Computed values

Mn₄Si₃ [I222] was studied in r²SCAN, where its net magnetization equals 1.5 Bohr magnetons per atom.

Within r²SCAN+rVV10, BiPd₂Sr (001) [Pmmn] is found to have a surface energy of 0.7 J/m².

SnPdCa₂O₆ [P2₁/m] was studied in r²SCAN, where its formation enthalpy equals -2.0 eV/atom.

Within r²SCAN+U, RhFeO₃ [P6₃/mmc] is found to have a calculated min. direct gap of 0.45 eV.

VTeS [C2/m] was studied in r²SCAN+rVV10, where its formation enthalpy equals -0.8 eV/atom.

Within AFQMC on cohesion (with the RPA's size correction), Sc₃YO₆ [R3] is found to have an atomisation energy per atom calculated with AFQMC of 7.12 eV/atom and a correlation share of E_coh of 30 %.

Within r²SCAN, Mn₂HfMg [Cm] is found to have a formation enthalpy of -0.1 eV/atom.

VCaN₂ [R3̄m] was studied in r²SCAN, where its cell volume per atom equals 11 Å^3/atom.

Ni₂CoTiSb₄ [P2/m] was studied in r²SCAN+rVV10, where its ρ_calc equals 8.11 g/cc, its energy relative to competing phases equals 149 meV/atom, its cohesive energy (E_coh) equals 4.11 eV/atom and its density of states at the Fermi level equals 0.45 per eV per atom.

Cr₇Ge [P4̄m2] was studied in r²SCAN, where its K0 equals 85 GPa.

Th4AgAs3 [Pm-3m] was studied in r²SCAN+rVV10, where its ρ_calc equals 9.55 g/cc, its energy relative to competing phases equals 92 meV/atom, its cohesive energy (E_coh) equals 5.86 eV/atom and its density of states at the Fermi level equals 0.72 per eV per atom.

Within r²SCAN, Hg₂Li₄O₃ [C2/m] is found to have a K0 of 42 GPa.

Within r²SCAN, YB₃C₃ [Pm3̄n] is found to have a net magnetization of 0.0 Bohr magnetons per atom.

CuZnCoFeS4 [P21] was studied in r²SCAN+rVV10, where its ρ_calc equals 4.22 g/cc, its energy relative to competing phases equals 79 meV/atom, its cohesive energy (E_coh) equals 4.06 eV/atom and its density of states at the Fermi level equals 0.20 per eV per atom.

Within r²SCAN, ZnMn₃Nb₃Si₂ (111) [Pnma] is found to have a surface energy of 2.4 J/m².

NiBa₃Te₄ [P4/nmm] was studied in r²SCAN, where its ρ_calc equals 5.49 g/cc, its energy relative to competing phases equals 51 meV/atom, its cohesive energy (E_coh) equals 4.07 eV/atom and its density of states at the Fermi level equals 0.16 per eV per atom.

Ni₃Co₄B₃ [P6₃mc] (double counting: fixed, bands: r2scan, kelvin: 600) was studied in r²SCAN+DMFT at 600 K with a fixed double counting, paramagnetic, where its DMFT bandgap Eg in the PM phase equals 0.0 eV, its DMFT long-time local moment along one axis in the paramagnetic state, maximum over sites equals 0.37 Bohr magnetons and its largest instantaneous local magnetic moment along one axis from DMFT equals 1.45 Bohr magnetons.

Within r²SCAN+U, AlCoCa₂O₅ [Ima2] is found to have a cell volume per atom of 12 Å^3/atom.

Fe₂CoBa₂O₇ [P4̄2₁m] was studied in r²SCAN+U, where its calculated band gap equals 1.0 eV.

Within r²SCAN+U, TaRuNiO₆ (201) [Cmmm] is found to have a surface energy of 1.3 J/m².

As measured, WNiO4 (P2/c) has a bulk modulus of 137 GPa (monoclinic wolframite, powder, high-pressure synchrotron XRD). wolframite-type WNiO₄ was studied in r²SCAN+U, where its K0 equals 175 GPa.

Within r²SCAN, Reuss's bound at 300 K, V₃NaO₆ [P6₃/m] is found to have a r2SCAN-calculated K_Reuss at 300 K of 163.9 GPa.

Within r²SCAN, Cu₂FeHf [R3m] is found to have a cell volume per atom of 14 Å^3/atom.

Within r²SCAN+rVV10, SrB₂O₅H₂ [P2₁] is found to have a ρ_calc of 3.69 g/cc, an energy relative to competing phases of 49 meV/atom and a cohesive energy (E_coh) of 5.72 eV/atom.

Zr10RhSnSb4 [I422] was studied in r²SCAN+DMFT at 600 K with a fixed double counting, where its magnetic-ion character at the poorer band edge in DMFT, set to 0 if gapless or if a wide band determines the gap equals 0.00 %.

GaYO₂ [P2₁/m] was studied in r²SCAN, where its cell volume per atom equals 14 Å^3/atom.

Within r²SCAN, LiAl2H7 [C2/c] is found to have a shear elastic modulus of 41 GPa and a modulus of elasticity in tension of 92 GPa.

In₂CuGeO₆ [P2₁] was studied in r²SCAN, where its calculated band gap equals 1.2 eV.

Li4CaSeI4 [P3m1] was studied in r²SCAN, where its formation enthalpy equals -1.5 eV/atom.

Within r²SCAN, Ag₄NiPa [P2₁/m] is found to have a formation enthalpy of -0.1 eV/atom.

Within r²SCAN, AlIBr2 [P3112] is found to have a formation enthalpy of -0.9 eV/atom.

RuFe₁₇Cu₁₂O₄₀ [P1̄] was studied in r²SCAN, where its maximum magnetic moment on an individual atom equals 3.75 Bohr magnetons, its Js equals 0.00 T and its energy advantage of parallel spin alignment over the best alternative arrangement equals -253 meV per magnetic atom.